Task: estimate the the study of doping limits (r2SCAN, against HSE06's band edges) result for BaO15Sr4Ti5 in P4/mmm, #123.
Answer: n-type dopability limit below the conduction-band minimum (CBM) -1.20 eV

Task: estimate the r2SCAN result for the (221) face of NV8 in C2/m, #12.
Answer: E_vac − E_F 4.69 eV

Task: estimate the r2SCAN result for the (111) face of Ga2GdNi in Cmmm, #65.
Answer: γ_surf 1.43 J/m^2

Task: estimate the r2SCAN+rVV10 result for AgCa2Zn3 in Cm, #8.
Answer: density 5.10 g/cc, energy above the lowest-energy combination of other phases 1 meV per atom, cohesive energy 2.40 eV per atom and DOS at the Fermi level 0.54 per eV per atom

Q: What does QSGW with the vertex give for CuAu-type GaInP2?
A: The QP energy gap at the vertex-corrected QSGW level is 1.87 eV and the E_g^dir (QSGW + vertex) is 1.87 eV.
As measured, Ga0.5In0.5P (alloy, F-43m) has a band gap of 1.92 eV (298 K, totally disordered alloy, near 1:1 Ga:In) and a band gap of 1.9 eV (298 K, direct, random alloy (disordered Ga/In)).

Q: What does HSE06 give for AlGa2N3 in Cmc21, #36?
A: The computed minimum direct band gap is 4.02 eV, the computed band gap with SOC is 4.02 eV, the density is 5.23 g/cc and the energy above the lowest-energy combination of other phases is 2 meV per atom.
Measurements on AlGa2N3 (alloy, P63mc) find a band gap of 4.09 eV (film, photoluminescence peak).

Task: estimate the r2SCAN result for the (010) surface of Zn3Ta2O8 in C2/c.
Answer: γ_surf 0.95 J/m^2

Q: What does r2SCAN give for CZr2 in P-3m1, #164 (non-spin-polarized)?
A: The formation energy from the elements is -0.69 eV per atom.

Task: estimate the scattering in proportion to the density of states in r2SCAN with spin-orbit coupling result for InRbTe2 in I4/mcm, #140 (temperature: 300, doping: 20).
Answer: Seebeck coefficient α with DOS-proportional scattering at an n-type carrier density of 10²⁰ cm⁻³ and 300 K -8 uV/K and Seebeck coefficient α at 300 K for 10²⁰ cm⁻³ hole doping with relaxation time τ ∝ 1/DOS 62 uV/K

Task: estimate the r2SCANh result for Sr15ZnGe16O48 in Cm.
Answer: density 6.33 g/cc and energy above the lowest-energy combination of other phases 107 meV per atom

Task: estimate the r2SCAN result for Ca4HfN4 in P-1, #2.
Answer: K_0 95 GPa

Task: estimate the HSE06 result for NaNdO6Ti2 in Pmc21, #26 (remark: 4f levels left out).
Answer: computed band gap 4.23 eV

Task: estimate the the study of doping limits (r2SCAN+rVV10, against HSE06's band edges) result for BiS6Sc3 in P21/m, #11.
Answer: n-type dopability limit below the conduction-band minimum (CBM) 0.77 eV and p-type dopability limit above the valence band edge 0.33 eV

Task: estimate the PBEsol result for the (212) surface of UMoC2 in Pnma.
Answer: E_vac − E_F 3.45 eV

Task: estimate the GW (G₀W₀@r2SCAN) result for I2Mg2Te in R-3m, #166 (start: r²SCAN).
Answer: computed band gap 3.12 eV

Q: What does r2SCAN give for B2Ir in Pmmn, #59?
A: The K_0 is 290 GPa.

Q: What does a hydrogen-like model (on r2SCAN+rVV10's band mass) give for the point defect Na(Zn) in CdSe3Zn2 in Cc, #9 (remark: a hydrogen-like estimate)?
A: The defect acceptor level above the valence band edge is 0.08 eV and the trap depth of the deepest defect level, relative to the nearest band edge is 0.08 eV.

Task: estimate the HSE06+D3 result for O22Pb18SnTi in I4, #79 (non-spin-polarized).
Answer: computed band gap 2.42 eV

Task: estimate the r2SCAN result for ramsdellite O2Ti (non-spin-polarized).
Answer: density 3.90 g/cc and cohesive energy 6.72 eV per atom
As measured, O2Ti (O2Ti-R (ramsdellite), Pnma) has a density of 3.87 g/cm³. As measured, O2Ti (phase not stated) has a cohesive energy of 1913 kJ/mol (enthalpy of atomisation at 298.15 K).

Task: estimate the r2SCAN result for the (001) face of TeTi5 in C2/m, #12.
Answer: γ_surf 1.07 J/m^2

Task: estimate the r2SCAN result for the (001) face of CoMg3Sc2 in P4/mmm, #123 (remark: on the first side of (001), next to Mg).
Answer: dissociative adsorption barrier of gas-phase CH4 (r2SCAN) 1.797 eV and energy of the CH4 dissociation transition state with the r2SCAN functional 1.80 eV

Q: What does PBEsol give for Al2Fe3Si3 in P-1, #2?
A: The G is 125 GPa and the elastic modulus is 307 GPa.
Measurements on it find a shear modulus of 102 GPa (polycrystal, 98% dense, ultrasonic sound velocities) and a Young's modulus of 249 GPa (polycrystal, 98% dense, ultrasonic sound velocities).

Task: estimate the r2SCAN, harmonic result for CsCl-type TmAu in Pm-3m.
Answer: lowest zone-centre optical mode frequency calculated with r2SCAN (negative if imaginary) 84 cm^-1, highest zone-centre mode frequency from r²SCAN, neglecting LO–TO splitting 84 cm^-1, r2SCAN frequency of the softest cell-doubling mode (imaginary shown as negative) 21 cm^-1, max. imag. phonon freq. (r2SCAN, listed as negative, 0 if none) 0 cm^-1, maximum phonon energy ħω_max (r²SCAN) 133 cm^-1 and centre of gravity of the r²SCAN vibrational density of states 72 cm^-1

Q: What does r2SCAN+rVV10 give for Cd3SeTe2 in Imm2, #44?
A: The formation energy from the elements is -0.58 eV per atom.

Q: What does r2SCAN give for the (0001) surface of Y6Se3S2 in R-3m?
A: The γ_surf is 1.11 J/m^2.

Q: What does r2SCAN give for the (102) face of FeNi4S4 in I-42m, #121?
A: The γ_surf is 0.60 J/m^2.

Q: What does r2SCAN+rVV10 give for AgPt2Se4 in Fd-3m, #227?
A: The formation energy from the elements is -0.31 eV per atom.

Q: What does the study of a defect (r2SCAN, against HSE06's band edges) give for the point defect Co(Tl) in CsF4Tl in Pbcm, #57?
A: The ΔH_f of the defect at E_F = E_VBM + E_g/2 in its most favorable growth limit is 0.23 eV.

Q: What does r2SCAN give for Bi16O48Sc15Tl in R3, #146?
A: The atomic volume is 13.9 Å^3/atom.

Q: What does r2SCAN give for the (111) face of C15 Al2Ca in Fd-3m, #227?
A: The γ_surf is 1.03 J/m^2.

Task: estimate the HSEsol result for Na5O4Y in Pbca, #61.
Answer: computed minimum direct band gap 3.88 eV, density 2.88 g/cc and energy above the lowest-energy combination of other phases 60 meV per atom

Q: What does r2SCAN give for CePd2Zn9 in I41/amd, #141 (remark: the magnetic order is undecided)?
A: The maximum local magnetic moment is 0.99 μB, the magnetization is 0.00 T, the absolute spin polarisation at the Fermi level is 0.00 % and the energy gain of the FM state over the most stable alternative spin configuration is -1 meV per magnetic atom.